Computed values

crystal; space group; system; theory; remark; result; experiment
wurtzite ZnSe; P63mc; C substitutional on Se, substitution level 1/18; DFT-LDA; -; "computed widest gap in the density of states around E_F 1.271 eV; computed energy separation between the highest filled and lowest empty states 0.000 eV"; undoped ZnSe (wurtzite, P63mc): band gap 2.8 eV (0 K, direct)
orthorhombic perovskite SrSnO3; Pnma; S substitutional on O (5-fold site), 8.33% S doping; GGA-PBEsol; -; "computed widest gap in the density of states around E_F 1.350 eV; computed energy separation between the highest filled and lowest empty states 1.350 eV"; undoped SrSnO3 (Pnma): band gap 4.1 eV
Mg2HgZnTe4; P-4m2; Ga substitutional on Zn, substitution level 1/4; DSH; doubtful; "computed widest gap in the density of states around E_F 1.007 eV; M_tot per cell 1 μB"; -
kagome-staircase Ni3V2O8; -; Ru substitutional on vanadium, substitution level 1/4; HSE; -; "computed widest gap in the density of states around E_F 1.544 eV; computed energy separation between the highest filled and lowest empty states 1.544 eV; M_tot per cell 11 μB; highest spin magnetic moment among all atomic sites 1.729 μB"; undoped Ni3V2O8 (Kagome staircase, commensurate antiferromagnetic state, Cmce): band gap 2.35 eV (single crystal, 1.6 K, optical absorption)
Tl2TiFCl4; P4/mmm; -; PBE0-1/3; -; "computed widest gap in the density of states around E_F 3.900 eV; computed energy separation between the highest filled and lowest empty states 3.900 eV; highest spin magnetic moment among all atomic sites 0.767 μB"; -
LiCaGaF6; P312; neutral O interstitial, 27-atom host supercell; HSE; -; "computed widest gap in the density of states around E_F 7.139 eV; computed energy separation between the highest filled and lowest empty states 7.139 eV"; -
SnFBr; P21/m; -; PBEsol0; -; "computed widest gap in the density of states around E_F 3.939 eV; computed energy separation between the highest filled and lowest empty states 3.939 eV"; -
Cd5Zn2S7; P1; Al substitutional on Cd (site 5 of 5), substitution level 1/10; HSE; -; "computed widest gap in the density of states around E_F 2.179 eV; computed energy separation between the highest filled and lowest empty states 0.000 eV"; -
1T-SnSe2; P-3m1; V substituting for Sn, 11.1% V; HSEsol; doubtful: the moment doesn't fit the electron count, so bands are partly filled on this k-mesh; "computed widest gap in the density of states around E_F 0.690 eV; computed energy separation between the highest filled and lowest empty states 0.000 eV; M_tot per cell 1.241 μB; highest spin magnetic moment among all atomic sites 1.886 μB"; undoped SnSe2 (1T layered hexagonal (trigonal), P-3m1): band gap 1.0 eV (optical absorption)
KSnF3; P21/m; Na substitutional on K, substitution level 1/6; HSE; -; "computed widest gap in the density of states around E_F 4.548 eV; computed energy separation between the highest filled and lowest empty states 4.548 eV"; -
Cd5Zn3Se8; Cm; neutral Cd-on-Zn antisite (site 1 of 3), 32-atom cell; HSE; -; "computed widest gap in the density of states around E_F 1.705 eV; computed energy separation between the highest filled and lowest empty states 1.705 eV"; -
Sr2HFCl2; P-4m2; neutral Cl vacancy, 24-atom host supercell; DD-RSH-CAM; -; "computed widest gap in the density of states around E_F 3.975 eV; computed energy separation between the highest filled and lowest empty states 2.252 eV; M_tot per cell 1 μB; highest spin magnetic moment among all atomic sites 0.016 μB"; -
ZnV2O6; Amm2; neutral O vacancy (1-fold site), 36-atom cell; HSE; -; "computed widest gap in the density of states around E_F 1.746 eV; computed energy separation between the highest filled and lowest empty states 1.074 eV; M_tot per cell 2 μB; highest spin magnetic moment among all atomic sites 1.134 μB"; undoped ZnV2O6 (C2/m): band gap 2.09 eV (powder, diffuse reflectance)
Ca2LaRuO6; R-3; -; r²SCAN; -; "computed widest gap in the density of states around E_F 1.150 eV; computed energy separation between the highest filled and lowest empty states 1.150 eV"; -
Sr2SnO4; P42/ncm; Lu substituting for Sn, 1 in 4; PBEsol+D3; -; "computed widest gap in the density of states around E_F 2.466 eV; computed energy separation between the highest filled and lowest empty states 0.000 eV"; undoped Sr2SnO4 (Cmce): optical gap 4.6 eV (roughly, at an unstated temperature, by optical absorption)
Ca2GeS4; P21; neutral S vacancy (site 1 of 4), 28-atom host supercell; GW (G0W0@r2SCAN); -; "computed widest gap in the density of states around E_F 3.814 eV; computed energy separation between the highest filled and lowest empty states 3.814 eV"; -
rhombohedral LaAlO3; R-3c; Ni substituting for Al, 12.5% Ni; GGA-PBEsol; doubtful; computed widest gap in the density of states around E_F 1.703 eV; undoped LaAlO3 (perovskite, R-3c): band gap 5.6 eV
Cd6SnSi5P9As3; P1; middle pair; HISS; -; "computed widest gap in the density of states around E_F 2.201 eV; computed energy separation between the highest filled and lowest empty states 2.201 eV"; -
ordered Ga0.4Al0.6N; Imm2; Ge substitutional on Ga, substitution level 1/10; HLE16; -; "computed widest gap in the density of states around E_F 3.621 eV; computed energy separation between the highest filled and lowest empty states 0.000 eV"; Ga0.4Al0.6N (alloy, P63mc): band gap 5.0 eV (film, 10 K, band-edge photoluminescence peak)
TlCdZrF7; Cmcm; Zn substitutional on Cd, substitution level 1/4; DD-RSH-CAM; -; "computed widest gap in the density of states around E_F 8.401 eV; computed energy separation between the highest filled and lowest empty states 8.401 eV"; -
Sc3IrO6; R-3; Y substitutional on Sc, substitution level 1/12; GGA-PBEsol; -; "computed widest gap in the density of states around E_F 2.002 eV; computed energy separation between the highest filled and lowest empty states 2.002 eV"; -
MgY2HfO6; R3; neutral O vacancy (site 1 of 2), 40-atom host supercell; vdW-DF3-opt1; -; "computed widest gap in the density of states around E_F 2.879 eV; computed energy separation between the highest filled and lowest empty states 1.512 eV"; -
MgAl2O4 spinel; -; -; DD-r2SCANH; -; "computed widest gap in the density of states around E_F 9.291 eV; computed energy separation between the highest filled and lowest empty states 9.291 eV"; -
SiBiSe3; R-3; -; rVV10; -; "computed widest gap in the density of states around E_F 0.429 eV; computed energy separation between the highest filled and lowest empty states 0.429 eV"; -
Ga2AlP3; P-4m2; neutral antisite Al on the Ga sublattice (site 2 of 3), 48-atom host supercell; HSE; -; "computed widest gap in the density of states around E_F 2.280 eV; computed energy separation between the highest filled and lowest empty states 2.280 eV"; -
w-BN; P63mc; Se substituting for B, 1 in 24; ωB97X; -; "computed widest gap in the density of states around E_F 1.854 eV; computed energy separation between the highest filled and lowest empty states 0.000 eV; M_tot per cell 1 μB; highest spin magnetic moment among all atomic sites 0.398 μB"; undoped BN (phase not stated): band gap 5.9 eV (298 K)
YBiO3; R3c; -; RS-DDH; -; "computed widest gap in the density of states around E_F 4.787 eV; computed energy separation between the highest filled and lowest empty states 4.787 eV"; YBiO3 (defective fluorite-type cubic, Fm-3m): smallest direct gap 3.6 eV (film, spectroscopic ellipsometry and optical transmission)
K3TaSeTe3; R3m; Nb substitutional on Ta, substitution level 1/4; HSE; -; "computed widest gap in the density of states around E_F 1.964 eV; computed energy separation between the highest filled and lowest empty states 1.964 eV"; -
Li2TeI6; -; Sb substituting for Te in a sheet, 1 in 7; HSE; -; "computed widest gap in the density of states around E_F 1.881 eV; computed energy separation between the highest filled and lowest empty states 0.601 eV; M_tot per cell 1 μB; highest spin magnetic moment among all atomic sites 0.146 μB"; -
Hg2TeBr3; P21/c; -; mBEEF; -; "computed widest gap in the density of states around E_F 2.219 eV; computed energy separation between the highest filled and lowest empty states 2.219 eV"; band gap 2.03 eV (optical absorption edge)
LaAuS2; Pc; -; DD-r2SCANH; -; "computed widest gap in the density of states around E_F 3.019 eV; computed energy separation between the highest filled and lowest empty states 3.019 eV"; -
ordered Ge0.125Si0.875; P2/c; -; revM11; -; "computed widest gap in the density of states around E_F 4.754 eV; computed energy separation between the highest filled and lowest empty states 4.754 eV"; -